Computed values

We ran r2SCAN on Cu2GaS3 (copper gallium sulfide) (Fdd2, #43) and found that its volume is 18 Å³/atom.
When a V_Zn^{0} center in Zn3Al2S6 (zinc aluminum sulfide) (C2, #5) (Zn-rich) is calculated with r2SCAN, the defect formation energy is 4.2 eV.
When Mg10Ni5Sc4O21 (magnesium nickel scandium oxide) (C2/c, #15) is calculated with r2SCAN+U, the volume is 10 Å³/atom.
When KNi5Ge3 (P4/mmm) is calculated with r2SCAN, the volume is 15 Å³/atom.
When LiPtRhO4 (P21/m) is calculated with r2SCAN, the volume is 11 Å³/atom.
We ran r2SCAN+rVV10 on a (N2O)(SO2F2)2(001) slab (P1, #1) and found that its surface energy is 0.2 J/m2.
When intermetallic Mg5Pd6Bi (P4/mmm, #123) is calculated with r2SCAN, the density is 8.06 g/cm³, the energy above competing phases is 27 meV/atom, the cohesive energy is 3.57 eV/atom and the states at Fermi level is 0.34 per eV per atom.
We ran r2SCAN+rVV10 on a LiPN2(110) slab (I-42d, #122) and found that its ionization energy is 6.3 eV.
When intermetallic NiCuZnAl (F-43m, #216) is calculated with HSE06, the calculated band gap is 0.0 eV.
We ran r2SCAN on B82 Ni2In and found that its density is 9.45 g/cm³, its energy above competing phases is 138 meV/atom, its cohesive energy is 3.91 eV/atom and its states at Fermi level is 0.49 per eV per atom.
We ran r2SCAN+rVV10 on Bi23MoAs8Te24 (Cm, #8) and found that its volume is 33 Å³/atom.
We ran r2SCAN on NaYPt6Ag2B2 (P6/mmm) and found that its density is 12.68 g/cm³, its energy above competing phases is 24 meV/atom, its cohesive energy is 5.38 eV/atom and its states at Fermi level is 0.25 per eV per atom.
We ran r2SCAN on B2 ScPt and found that its shear modulus is 43.1 GPa and its Young's modulus is 118 GPa.
We ran r2SCAN on the (210) surface of Ir2Si (iridium silicide) (Fm-3m, #225) and found that its work function is 5.4 eV.
We ran r2SCAN on Na14Cd3Sb4O20 (P1, #1) and found that its net moment is 0.0 μB/atom.
In the lab, Li2SnTeO6 (Pnn2) shows a band gap of 4.0 eV. When Li2SnTeO6 (Pnn2) is calculated with DD-r2SCANH with spin-orbit coupling, the calculated band gap is 5.8 eV.
We ran the study of a defect (r2SCAN, against HSE06's band edges) on a Cu_i center in LuYAl2O6 (lutetium yttrium aluminum oxide) (Pmc21, #26) and found that its defect's formation energy in mid-gap, under the growth that favours it is 6.31 eV and its mid-gap cost of interstitial Cu from its element is 6.31 eV.
We ran r2SCAN+rVV10 on MgNb3S6 (P63/mcm) and found that its volume is 19 Å³/atom.
We ran r2SCAN on the (10-11) surface of Ti3SnN2 (titanium tin nitride) (P63/mmc, #194) and found that its surface energy is 1.4 J/m2.
When ErNiGe3 (erbium nickel germanide) (Cmmm, #65) is calculated with r2SCAN, the shear modulus is 65 GPa and the Young's modulus is 164 GPa.
We ran r2SCAN on La2HfN3 (lanthanum hafnium nitride) (P4/nmm, #129) and found that its surface energy of the lowest termination of the easiest face is 1.12 J/m² and its work function of the lowest termination of the easiest face is 2.46 eV.
As measured, GeTe (R3m) has a formation enthalpy of -33.4 kJ/mol (298 K). When alpha-GeTe is calculated with r2SCAN+rVV10, the energy of formation is 0.0 eV/atom.
When Te4O9 (R-3, #148) (scheme: MBD, parts: layers) is calculated with HSE06 without dispersion (on r2SCAN+D4's structures), the exfoliation energy in HSE06 without a dispersion term is 5.0 meV/Å².
When Sr4AgO6 (P-1) is calculated with r2SCAN, the shear modulus is 40 GPa and the Young's modulus is 103 GPa.